DFT results

* 2H-CuAlO2 [#194]: DFT (r2SCAN) E_form -2.29 eV/atom
* rubidium lutetium hafnium oxide RbLuHfO4 [#10]: HSEsol V/N 13.8 A^3/atom
* Cs3AuSn4 [Pmmn]: DFT (r2SCAN) E_form -0.43 eV/atom
* Ca2PtZn intermetallic [#31]: DFT (r2SCAN) V/N 24.3 A^3/atom
* LaGa2Sn2 intermetallic [#129]: DFT (PBE) magnetic moment 0.00 μB/atom
* Ga4SbAs3 [#215]: DFT (PBE) density 5.14 g/cc, signed distance to the hull of all other phases (positive above) 24 meV/atom, E_coh per atom 3.04 eV/atom, density of states at the Fermi level 0.002 per eV per atom
* Eu2HfO4Cl2 [#139]: DFT (r2SCAN) (remark: the magnetic order is undecided) largest atomic magnetic moment 5.97 Bohr magnetons, magnetic polarization J 0.00 T, magnetic energy difference ΔE = E_other − EFM (lowest-energy other order) 0.0 meV per magnetic atom
* IrTeI [C2/m]: hybrid DFT (HSE06) computed bandgap energy 1.40 eV
* Fe(OH)2F [Cc]: DFT (r2SCAN) V/N 8.9 A^3/atom
* LiMnF4 [P21/c]: DFT (r2SCAN) V/N 10.8 A^3/atom
* strontium uranium fluoride Sr2UF8 [#139]: r2SCAN+U V/N 17.3 A^3/atom
* La2Cu6Zn11 [R-3m]: DFT (r2SCAN) V/N 15.4 A^3/atom
* strontium iron tungsten oxide Sr2FeWO6 [#1]: r2SCAN+U largest atomic magnetic moment 3.81 Bohr magnetons, magnetic polarization J 0.00 T, magnetic energy difference ΔE = E_other − EFM (lowest-energy other order) -110 meV per magnetic atom; vs experimental value: Sr2FeWO6 (P21/c): ordered moment 3.86 μB (for Fe, 10 K, neutron powder diffraction)
* CsSnPO4 [#147]: DFT (r2SCAN) computed bandgap energy 3.84 eV
* lutetium silver selenide LuAgSe2 [#166]: DFT (r2SCAN) E_form -1.29 eV/atom
* K2BaTiSe4 [Fddd]: DFT (PBE) density 3.54 g/cc, E_coh per atom 3.83 eV/atom
* Yb3PbO [Pm-3m]: r2SCAN+rVV10 V/N 21.6 A^3/atom; vs experimental value: volume 22.94 Å³/atom (diffraction)
* AuAs [P212121]: r2SCAN+rVV10 magnetic moment 0.00 μB/atom
* lithium dysprosium sulfide LiDyS2 [#166]: DFT (r2SCAN) (remark: 4f levels left out) computed bandgap energy 2.31 eV
* manganese iron phosphide Mn4FeP3 [#182]: DFT (PBE) magnetic moment 0.00 μB/atom
* MgGa2SiN4 [#36]: DFT (PBE) V/N 11.3 A^3/atom
* Sr2GeTcO6 [#225]: DFT (r2SCAN) magnetic moment 0.00 μB/atom
* LuAg2Zn [Fm-3m]: DFT (r2SCAN) bulk modulus B0 92 GPa
* ScTe [P63/mmc]: DFT (PBE) V/N 25.5 A^3/atom; vs experimental value: volume 24.71 Å³/atom (293 K, diffraction)